Calculated properties

At the r2SCAN level, rhombohedral Pt₂Ge₃S₂Se₃ [#160] (pressure: 0.5 GPa) (remark: without LO-TO splitting) shows a highest-frequency Γ mode without LO–TO splitting of 251 cm-1.
According to GFN1-xTB (tight binding), trigonal ordered WTiS₃.₅Se₀.₅ [#156] (+3% equibiaxial strain in (0001)) (remark: doubtful: it relaxed to a cell whose proportions differ from the given one's by over 8%; without LO-TO splitting) has a highest-frequency Γ mode without LO–TO splitting of 414 cm-1.
At the SevenNet-l3i5 (machine-learned potential) level, orthorhombic Hf₂ZrNbN₄ [#47] (remark: without LO-TO splitting) shows a highest-frequency Γ mode without LO–TO splitting of 531 cm-1.
At the HSE06 level, orthorhombic VCr₃B₂ [#42] (remark: without LO-TO splitting) shows a highest-frequency Γ mode without LO–TO splitting of 710 cm-1.
According to HSE06, orthorhombic WAlO₄ [#65] ((010) biaxial strain, ε_∥ = +3.6%, ε_⊥ = 0) (remark: without LO-TO splitting) has a highest-frequency Γ mode without LO–TO splitting of 811 cm-1.
According to r²SCAN+rVV10, rocksalt PbSe [#225] (remark: without LO-TO splitting) has a highest-frequency Γ mode without LO–TO splitting of 44 cm-1. As measured, it has a zone-centre TO phonon of 5.4 meV (far-infrared reflection).
According to GAM, cubic IrPdCuAl [#216] (remark: without LO-TO splitting) has a highest-frequency Γ mode without LO–TO splitting of 314 cm-1.
At the r2SCAN level, Mo3B4 [Immm] (on the lattice of Ta3B4) (remark: without LO-TO splitting) shows a highest-frequency Γ mode without LO–TO splitting of 712 cm-1.
According to r2SCAN, tetragonal Cs₂PdH₄ [#136] (+2.4% [001] uniaxial strain) (remark: without LO-TO splitting) has a highest-frequency Γ mode without LO–TO splitting of 1866 cm-1.
At the r2SCAN level, In5NP4 [R3m] (remark: without LO-TO splitting) shows a highest-frequency Γ mode without LO–TO splitting of 507 cm-1.
According to r2SCAN, Co3Al2Ge2 [Immm] (+1% biaxial strain in the (100) plane) (remark: without LO-TO splitting) has a highest-frequency Γ mode without LO–TO splitting of 374 cm-1.
According to r2SCAN, rhombohedral CdIn₄P₄Se [#160] (+2.4% shear, axes [11̄00] and [112̄0]) (remark: without LO-TO splitting) has a highest-frequency Γ mode without LO–TO splitting of 327 cm-1.
According to r2SCAN, monoclinic ZnHg₂S₃ [#9] (remark: without LO-TO splitting) has a highest-frequency Γ mode without LO–TO splitting of 308 cm-1.
According to PBEsol, cubic ScHfIrPd [#216] (remark: without LO-TO splitting) has a highest-frequency Γ mode without LO–TO splitting of 236 cm-1.
According to PBEsol, orthorhombic BaTiO₃ [#38] (remark: without LO-TO splitting) has a highest-frequency Γ mode without LO–TO splitting of 518 cm-1. Measurements on BaTiO3 (Amm2) find a highest zone-centre phonon of 532 cm⁻¹ (Raman scattering).
At the MACE-MPA-0 (machine-learned potential) level, tetragonal CaNiCuSi₂ [#119] (remark: without LO-TO splitting) shows a highest-frequency Γ mode without LO–TO splitting of 338 cm-1.
At the r2SCAN level, tetragonal InGa₂Bi₃ [#119] (remark: without LO-TO splitting) shows a highest-frequency Γ mode without LO–TO splitting of 186 cm-1.
At the rVV10 level, trigonal ordered Ge₀.₄Sn₀.₆S₀.₈Se₁.₂ [#156] (remark: without LO-TO splitting) shows a highest-frequency Γ mode without LO–TO splitting of 309 cm-1.
According to r2SCAN, monoclinic Li₂CaBr₄ [#12] (remark: without LO-TO splitting) has a highest-frequency Γ mode without LO–TO splitting of 354 cm-1.
According to MACE-MPA-0 (machine-learned potential), tetragonal LaRh₂B₂N [#139] (remark: without LO-TO splitting) has a highest-frequency Γ mode without LO–TO splitting of 853 cm-1.
At the rVV10 level, monoclinic SrThBr₆ [#12] (lattice parameters set to CaThBr₆ values) (remark: without LO-TO splitting) shows a highest-frequency Γ mode without LO–TO splitting of 199 cm-1.
At the GFN1-xTB (tight binding) level, tetragonal Al₆As₅Sb [#115] (remark: without LO-TO splitting) shows a highest-frequency Γ mode without LO–TO splitting of 390 cm-1.
According to PET-OMat-S (machine-learned potential), tetragonal TiNiGe [#129] (remark: without LO-TO splitting) has a highest-frequency Γ mode without LO–TO splitting of 288 cm-1.
According to r²SCAN+D3(BJ)-ATM, orthorhombic Y₂AlN₃ [#71] (+0.8% equibiaxial strain in (010)) (remark: without LO-TO splitting) has a highest-frequency Γ mode without LO–TO splitting of 588 cm-1.